According to SCAN+rVV10, Rb2NbMnF6 [Fm-3m] has a largest spin moment on one atom of 4.557 μB.

According to DFT-r2SCAN, Al2STe2 [Imm2] (remark: without LO-TO splitting) has a highest zone-center phonon frequency of 473 cm⁻¹.

At the DFT-r2SCAN level, WMoRu5Ag [Amm2] shows an electron-phonon coupling constant λ of 0.424 and an electrons' mean free path at 300 K of 5.216 nm.

At the PET-OMAD-S (machine-learned potential) level, ordered Ge0.5Si0.5O2 [Cmmm] shows a volume of 9 Å³ per atom.

At the DFT-HSE06 level, BSi2As [I-42d] (+1.5% biaxial strain in the (001) plane, other dimensions held) shows a mean distance to the nearest neighbour of 2.133 Å, a shortest distance from As to its first shell of neighbours of 2.407 Å and a longest distance from As to its first shell of neighbours of 2.407 Å.

At the revTPSS level, CdInPd3Si [R3m] shows a density of states within about 0.4 eV of the Fermi level of 0.415 states/eV per atom.

According to GAM, GaAs [I4mm] has a resistivity times mean free path, ρλ (in the basal plane) of 8.679 10⁻¹⁶ Ω m² and a resistivity times mean free path, ρλ (along c) of 63.86 10⁻¹⁶ Ω m².

At the DFT-PBEsol level, In2CuO4 [P4/ncc] (remark: not the ground state) shows a lowest optical phonon at the zone centre (negative if imaginary) of 80.21 cm⁻¹.

Experiment gives SrHfO3 (Pnma) a band gap of 6.1 eV (film, spectroscopic ellipsometry). At the DD-r²SCANH+SOC level, SrHfO3 [Cmcm] (+1.5% equibiaxial strain in (001)) shows a calculated smallest direct gap of 5.855 eV.

At the DFT-r2SCAN level, Al2S3 [Cc] shows a highest zone-centre vibration of the computed cell of 507.7 cm⁻¹.

According to PET-OMat-S (machine-learned potential), Mg2Hg4Se5Te [P3m1] has an elastic constant C44 of 12.45 GPa, a Poisson's ratio (Hill average) of 0.343, a longitudinal speed of sound in a polycrystal of 3.062 km/s, a transverse speed of sound in a polycrystal of 1.497 km/s and an elastic Debye temperature of 160.2 K.

At the DFT-PBEsol level, beta-B2O3 (remark: without LO-TO splitting) shows a highest zone-center phonon frequency of 1243 cm⁻¹.